## Nb3B2 (P4/mbm), (100) surface, 9.2 Å film
DFT (PBEsol) results
N(E) within ~0.2 eV of EF: 0.510 states/eV per atom

## 1T-PtSSe, 2D slab, 3 layers
DFT (PBEsol) results
remark: doubtful
N(E) within ~0.2 eV of EF: 0.156 states/eV per atom

## CaF2-type CoSi2
DFT (PBE) results
N(E) within ~0.2 eV of EF: 0.340 states/eV per atom
average vF: 7.488 10⁵ m/s

## TaNbN2 (11-20) (P-6m2), 7.4 Å film
DFT (PBEsol) results
N(E) within ~0.2 eV of EF: 0.478 states/eV per atom

## Zr3CN2 (001) (I4/mmm), 6.9 Å film
DFT (r2SCAN) results
N(E) within ~0.2 eV of EF: 0.235 states/eV per atom

## half-Heusler NiMnSb (F-43m)
DFT (r2SCAN) results
N(E) within ~0.2 eV of EF: 0.256 states/eV per atom
average vF: 8.244 10⁵ m/s
spin polarisation in the vicinity of the Fermi level: 67.34 %
largest on-site spin moment: 3.888 μ_B
experimental value: ordered moment = 3.85 μB (for Mn, XMCD sum rules)

## Ru5Rh (100) (C2/m), 13.1 Å film
DFT (PBEsol) results
N(E) within ~0.2 eV of EF: 1.234 states/eV per atom

## TaN (P63/mmc), (10-10) surface, 5.0 Å film
DFT (PBEsol) results
N(E) within ~0.2 eV of EF: 0.541 states/eV per atom

## C14 TaCo2 (10-10), 12.4 Å film
DFT (PBE) results
N(E) within ~0.2 eV of EF: 1.416 states/eV per atom
spin polarisation in the vicinity of the Fermi level: -1.48 %
largest on-site spin moment: 0.814 μ_B

## PtGe2 (Pnnm)
rev-vdW-DF2 results
N(E) within ~0.2 eV of EF: 0.377 states/eV per atom

## PtNiSi2 (Pmn21)
RPBE results
N(E) within ~0.2 eV of EF: 0.291 states/eV per atom

## ZrTe2 (P-3m1), 2D slab, 3 layers
DFT (LDA) results
N(E) within ~0.2 eV of EF: 0.331 states/eV per atom

## TaMo2 (100) (Fmmm), 7.9 Å film
DFT (r2SCAN) results
N(E) within ~0.2 eV of EF: 1.015 states/eV per atom

## Fe2CoNi (110) (P4/mmm), 4.0 Å film
DFT (LDA) results
N(E) within ~0.2 eV of EF: 0.949 states/eV per atom
spin polarisation in the vicinity of the Fermi level: -59.76 %
largest on-site spin moment: 2.741 μ_B

## NiAgCu2 (100) (I-4m2), 7.4 Å film
DFT (PBEsol) results
N(E) within ~0.2 eV of EF: 0.624 states/eV per atom

## WGeSi (010) (Cmmm), 16.2 Å film
DFT (PBE) results
N(E) within ~0.2 eV of EF: 0.402 states/eV per atom

## ScCd3 (P63/mmc)
r2SCAN+rVV10 results
N(E) within ~0.2 eV of EF: 0.553 states/eV per atom

## CoNiAs2 (11-20) (P-3m1), 3.6 Å film
DFT (PBE) results
N(E) within ~0.2 eV of EF: 0.488 states/eV per atom

## W3GeSi5 (010) (Fmm2), 13.8 Å film
r2SCAN+rVV10 results
N(E) within ~0.2 eV of EF: 0.426 states/eV per atom

## Zr3N2 (0001) (R-3c), 5.2 Å film
DFT (PBE) results
N(E) within ~0.2 eV of EF: 1.068 states/eV per atom

## RhPt (101) (P4/mmm), 20.3 Å film
DFT (PBE) results
N(E) within ~0.2 eV of EF: 1.898 states/eV per atom

## TaSi2 (001) (I4/mmm), 16.3 Å film
RPBE results
N(E) within ~0.2 eV of EF: 0.300 states/eV per atom

## PtNiGe2 (010) (P21/m), 3.6 Å film
DFT (PBE) results
N(E) within ~0.2 eV of EF: 0.485 states/eV per atom

## AlNbTe4 (P2/m)
PBE+D3(BJ) results
N(E) within ~0.2 eV of EF: 0.416 states/eV per atom

## VWGe2Si2 (Cmmm), (010) surface, 12.0 Å film
DFT (PBE) results
N(E) within ~0.2 eV of EF: 0.531 states/eV per atom

## NdB6 (Pm-3m)
DFT (r2SCAN) results
N(E) within ~0.2 eV of EF: 0.440 states/eV per atom
spin polarisation in the vicinity of the Fermi level: 82.51 %
largest on-site spin moment: 3.237 μ_B
experimental value: ordered moment = 1.74 μB (for Nd, roughly)

## TiTaAl4 (100) (P2/m), 12.1 Å film
DFT (LDA) results
N(E) within ~0.2 eV of EF: 0.467 states/eV per atom

## NiSb2 (010) (Pnnm), 12.6 Å film
DFT (LDA) results
N(E) within ~0.2 eV of EF: 0.523 states/eV per atom

## Fe2CoAl (110) (P4/mmm), 7.7 Å film
DFT (PBE) results
N(E) within ~0.2 eV of EF: 0.999 states/eV per atom
spin polarisation in the vicinity of the Fermi level: -55.16 %
largest on-site spin moment: 2.483 μ_B

## B2 CoAl (110), 4.0 Å film
RPBE results
N(E) within ~0.2 eV of EF: 1.380 states/eV per atom

## CoFe (Imma), (001) surface, 11.9 Å film
DFT (PBEsol) results
N(E) within ~0.2 eV of EF: 0.780 states/eV per atom
spin polarisation in the vicinity of the Fermi level: -54.51 %
largest on-site spin moment: 2.823 μ_B

## NiFe (P-6m2), (11-20) surface, 8.6 Å film
DFT (r2SCAN) results
remark: doubtful
N(E) within ~0.2 eV of EF: 0.685 states/eV per atom
spin polarisation in the vicinity of the Fermi level: -50.66 %